Re₃Si₂Te₆ in P-31c, #163 was studied in r2SCAN, where its near-Fermi-level density of states (DOS, window half-width ≈ 0.4 eV) equals 0.573 states/eV per atom.

Ba₄La₄Sb₃As in Amm2, #38 was studied in PBEsol, where its near-Fermi-level density of states (DOS, window half-width ≈ 0.4 eV) equals 1.072 states/eV per atom.

Within PBEsol, Hf₁₀Ga₆N in P-31m, #162 (+2.25% [11-20]/[1-100] shear strain) is found to have a near-Fermi-level density of states (DOS, window half-width ≈ 0.4 eV) of 0.675 states/eV per atom, an E_strain of 1.925 meV atom⁻¹ and a shearing stress of 1.616 GPa.

Within LDA, Ba₃Nb₂SnO₉ in P-3m1, #164 (-1% (10-10) biaxial strain) is found to have a near-Fermi-level density of states (DOS, window half-width ≈ 0.4 eV) of 0.280 states/eV per atom.

WV₂MoSe₈ in Cm, #8 was studied in r2SCAN-L, where its near-Fermi-level density of states (DOS, window half-width ≈ 0.4 eV) equals 0.408 states/eV per atom.

ZrPt2In in P42/mmc was studied in MS1, where its near-Fermi-level density of states (DOS, window half-width ≈ 0.4 eV) equals 0.581 states/eV per atom.

Within r2SCAN, full-Heusler Ni₂MnSb is found to have a near-Fermi-level density of states (DOS, window half-width ≈ 0.4 eV) of 0.476 states/eV per atom, a degree of spin polarisation around E_F of -11.22 % and a highest spin magnetic moment among all atomic sites of 3.858 μ_B.

Ag₂CuAu₉ in C2/m, #12 was studied in optB88-vdW, where its near-Fermi-level density of states (DOS, window half-width ≈ 0.4 eV) equals 0.274 states/eV per atom.

HfTiTa₂Si₈ in P2, #3 (+4.5% [001]/[010] shear strain) was studied in LAK, where its near-Fermi-level density of states (DOS, window half-width ≈ 0.4 eV) equals 0.246 states/eV per atom.

TiCr2Pt9 in P4/mmm was studied in PBEsol, where its near-Fermi-level density of states (DOS, window half-width ≈ 0.4 eV) equals 0.866 states/eV per atom, its degree of spin polarisation around E_F equals 52.66 %, its shear modulus (VRH average) equals 113.2 GPa, its Young's modulus (Voigt–Reuss–Hill average) equals 296.9 GPa, its single-crystal elastic constant C11 equals 376.7 GPa and its single-crystal elastic constant C12 equals 207.7 GPa.

In experiments on UPd2Si2 (I4/mmm), the ordered moment is 1.96 μB (powder, for U, 4.2 K, neutron diffraction). UPd₂Si₂ in I4/mmm, #139 was studied in mBEEF, where its near-Fermi-level density of states (DOS, window half-width ≈ 0.4 eV) equals 1.295 states/eV per atom and its highest spin magnetic moment among all atomic sites equals 2.256 μ_B.

C₂H₆Cu in P2₁/c, #14 was studied in r2SCAN+D3(BJ), where its near-Fermi-level density of states (DOS, window half-width ≈ 0.4 eV) equals 0.084 states/eV per atom.

Within HSE06, Ca₃Ag₂Sn₂As₄ in P-3m1, #164 (+1% (0001) biaxial strain, out-of-plane dimension fixed) is found to have a near-Fermi-level density of states (DOS, window half-width ≈ 0.4 eV) of 0.087 states/eV per atom.

Within HSE06, FeRuGa in P1, #1 is found to have a near-Fermi-level density of states (DOS, window half-width ≈ 0.4 eV) of 0.402 states/eV per atom, a degree of spin polarisation around E_F of -9.81 % and a highest spin magnetic moment among all atomic sites of 3.212 μ_B.

Within rVV10, C12H8N2Te4 in P-1 is found to have a near-Fermi-level density of states (DOS, window half-width ≈ 0.4 eV) of 0.107 states/eV per atom, a shear modulus (VRH average) of 10.21 GPa, a Young's modulus (Voigt–Reuss–Hill average) of 26.54 GPa and a Poisson's ratio (Voigt–Reuss–Hill average) of 0.299.

Within LDA (VWN), Au₃Ni₄ in C2/m, #12 (ferromagnetic) is found to have a near-Fermi-level density of states (DOS, window half-width ≈ 0.4 eV) of 1.558 states/eV per atom, a degree of spin polarisation around E_F of -40.83 % and a highest spin magnetic moment among all atomic sites of 0.453 μ_B.

Within r2SCAN+rVV10, VSn2PtS8 in P2/m (-1.2% uniaxial strain along [100]) is found to have a near-Fermi-level density of states (DOS, window half-width ≈ 0.4 eV) of 0.277 states/eV per atom, a degree of spin polarisation around E_F of 55.07 %, a highest spin magnetic moment among all atomic sites of 1.276 μ_B, an E_strain of 1.161 meV atom⁻¹ and a uniaxial stress (tension positive) of -1.454 GPa.

In experiments on unstrained MnCoGe (Pnma), the ordered moment is 3.54 μB (for Mn, 1.2 K, neutron powder diffraction). TiNiSi-type MnCoGe (+1.12% [100]/[001] shear strain) was studied in r2SCAN, where its near-Fermi-level density of states (DOS, window half-width ≈ 0.4 eV) equals 0.353 states/eV per atom, its degree of spin polarisation around E_F equals -8.99 % and its highest spin magnetic moment among all atomic sites equals 3.440 μ_B.

ZrMnPt₂ in Pmmm, #47 (+1% (001) biaxial strain, out-of-plane dimension fixed) was studied in r2SCAN (remark: not the ground state), where its near-Fermi-level density of states (DOS, window half-width ≈ 0.4 eV) equals 0.732 states/eV per atom and its highest spin magnetic moment among all atomic sites equals 3.591 μ_B.

ZrNiGe in Pnma, #62 (under uniaxial strain of +3% in the [100] direction, other dimensions fixed) was studied in r2SCAN, where its near-Fermi-level density of states (DOS, window half-width ≈ 0.4 eV) equals 0.428 states/eV per atom, its E_strain equals 10.72 meV atom⁻¹ and its uniaxial stress (tension positive) equals 7.308 GPa.

Within BLYP, TaIrSi in Pnma, #62 is found to have a near-Fermi-level density of states (DOS, window half-width ≈ 0.4 eV) of 0.322 states/eV per atom.

Within LDA, Sn₄S₅Se₂Te in P3m1, #156 (-2.25% axial strain in the [11-20] direction) is found to have a near-Fermi-level density of states (DOS, window half-width ≈ 0.4 eV) of 0.162 states/eV per atom.

Ti₁₂CO₃N₂ in Cmm2, #35 (under 10 GPa) was studied in PBEsol, where its near-Fermi-level density of states (DOS, window half-width ≈ 0.4 eV) equals 0.513 states/eV per atom.

Within optB86b-vdW, V₃WTi₂C₆ in P-3m1, #164 is found to have a near-Fermi-level density of states (DOS, window half-width ≈ 0.4 eV) of 0.457 states/eV per atom.